Calculated properties

Task: estimate the MS-PBEl result for VCo5Ga6 [Immm].
Answer: net magnetic moment 0.34 μB/atom

Task: estimate the vdW-DF-cx result for antiperovskite Sc$_{3}$InN (+1.5% [001] uniaxial strain).
Answer: volume 17.6 Å³/atom
Experiment gives unstrained Sc3InN (Pm-3m) a volume of 17.60 Å³/atom (diffraction).

Task: estimate the PBE0 result for AgIn$_{3}$As$_{2}$Te$_{2}$ [#115] (+2.25% shear deformation between [001] and [100]).
Answer: calculated band gap 0.77 eV

Q: What does hybrid DFT (HSE06) give for Ba$_{3}$Al$_{2}$In$_{4}$ [#12] (at p = 1.5 GPa)?
A: The calculated band gap is 0.00 eV.

Task: estimate the DFT (r2SCAN) result for Ca$_{6}$As$_{3}$P [#8] (lattice parameters set to Sr$_{6}$As$_{3}$P values).
Answer: calculated smallest direct gap 1.258 eV

Q: What does r2SCAN+D3(BJ) give for K$_{2}$Se$_{5}$ [#12]?
A: The formation energy is -0.71 eV/atom.

Task: estimate the PET-OMat-S (machine-learned potential) result for YPdSn$_{2}$ [#129].
Answer: elastic constant C44 29.63 GPa, Poisson's ratio (Hill average) 0.282, longitudinal speed of sound in a polycrystal 3.671 km/s, transverse speed of sound in a polycrystal 2.024 km/s and elastic Debye temperature 234.9 K

Task: estimate the DFT (PBEsol) result for LuCuNiGe$_{2}$ [#119].
Answer: volume 15.5 Å³/atom

Q: What does DFT (LDA) give for HfPd$_{6}$Sn [#123] (lattice parameters set to HfRh$_{6}$Sn values)?
A: The density of states within about 0.2 eV of the Fermi level is 0.174 states/eV per atom.

Task: estimate the DFT (PBEsol) result for Li3ScAs2 [P-3m1].
Answer: lowest optical phonon at the zone centre (negative if imaginary) 133.6 cm⁻¹

Q: What does DFT (r2SCAN) give for Rb$_{2}$Hg$_{3}$Ti$_{2}$S$_{8}$ [#2] (lattice parameters set to Rb$_{2}$Hg$_{3}$Sn$_{2}$S$_{8}$ values)?
A: The mean distance to the nearest neighbour is 2.471 Å and the mean distance from the Ti site to its 4 nearest neighbours is 2.281 Å.

Task: estimate the HISS result for FeCo$_{2}$Al$_{3}$ [#139] (I4/mmm atomic arrangement with 56% mixed pairs) (remark: doubtful: it includes the strain energy of another functional's geometry).
Answer: energy relative to the P4/mmm order 35.23 meV/atom

Task: estimate the PET-OMat-S (machine-learned potential) result for Ba$_{3}$Ag$_{2}$P$_{4}$ [#12].
Answer: bulk modulus 52 GPa

Task: estimate the GLLB-SC result for Sr$_{2}$Ca$_{2}$Sb$_{2}$S [#139] (+6.75% shear deformation between [001] and [110]).
Answer: hole mass (harmonic mean over directions) 0.409 m_e

Task: estimate the HSE12s result for FeGaO$_{4}$ [#109].
Answer: calculated band gap 0.00 eV

Q: What does PBEsol+SOC give for MgCo$_{2}$Pb [#123] (lattice parameters set to MgCo$_{2}$Sn values)?
A: The net magnetic moment is 0.00 μB/atom.

Q: What does DFT (r2SCAN) give for ZrNb$_{2}$Pt [#40]?
A: The longest distance from Zr to its first shell of neighbours is 3.250 Å.

Q: What does DD-r2SCANH give for Fr3RbBrCl3 [Amm2] (on the lattice of Fr3KBrCl3)?
A: The calculated band gap is 7.19 eV.

Q: What does DFT (r2SCAN) give for La$_{3}$FeAl$_{2}$O$_{9}$ [#65] (-0.8% [010] uniaxial strain)?
A: The net magnetic moment is 0.33 μB/atom.

Task: estimate the hybrid DFT (HSE06) result for Na2AgCuTe2 [#187].
Answer: mean electron effective mass 0.12 m_e

Q: What does optB88-vdW give for CaPbSeS [P4mm]?
A: The hole mass (harmonic mean over directions) is 0.123 m_e.

Task: estimate the hybrid DFT (HSE06) result for SnSi$_{8}$C [#160] (-0.8% [11$\bar{2}$0] uniaxial strain).
Answer: volume 19.3 Å³/atom

Task: estimate the DFT (r2SCAN) result for Ni$_{9}$BiSb$_{2}$O$_{3}$ [#164].
Answer: volume 12.6 Å³/atom

Task: estimate the WC result for TaNbVN3 [P3m1] (+1.5% biaxial strain in the (0001) plane).
Answer: volume 10.2 Å³/atom

Q: What does DFT (LDA) give for Ti$_{4}$B$_{2}$SnPb [#10] (lattice parameters set to Ti$_{4}$C$_{2}$SnPb values)?
A: The density of states within about 0.2 eV of the Fermi level is 0.318 states/eV per atom.

Q: What does DFT (PBEsol) give for NaGaS$_{2}$ [#122] (lattice parameters set to AgGaS$_{2}$ values)?
A: The mean distance to the nearest neighbour is 2.319 Å and the mean distance from the Na site to its 4 nearest neighbours is 2.564 Å.

Q: What does SevenNet-l3i5 (machine-learned potential) give for BaTa$_{2}$As$_{2}$O$_{11}$ [#166]?
A: The lowest optical phonon at the zone centre (negative if imaginary) is -64.29 cm⁻¹.

Q: What does GAM give for VWO$_{5}$ [#8]?
A: The net magnetic moment is 0.14 μB/atom.

Task: estimate the hybrid DFT (HSE06) result for Ta$_{2}$IrAl$_{5}$ [#12].
Answer: calculated band gap 0.00 eV

Q: What does DFT (PBEsol) give for YZr8 [P6/mmm]?
A: The elastic constant C33 is 192.2 GPa, the elastic constant C44 is 36.05 GPa, the Poisson's ratio (Hill average) is 0.280, the longitudinal speed of sound in a polycrystal is 4.882 km/s, the transverse speed of sound in a polycrystal is 2.698 km/s and the elastic Debye temperature is 314.9 K.

Task: estimate the r2SCAN+D3(BJ)-ATM result for ScAgCu2F8 [I-4] (+1.2% biaxial strain in the (001) plane).
Answer: volume 12.2 Å³/atom

Q: What does r2SCAN+rVV10 give for Sc$_{2}$YAlN$_{4}$ [#8] (remark: doubtful: it includes the strain energy of another functional's geometry)?
A: The formation energy is -1.89 eV/atom.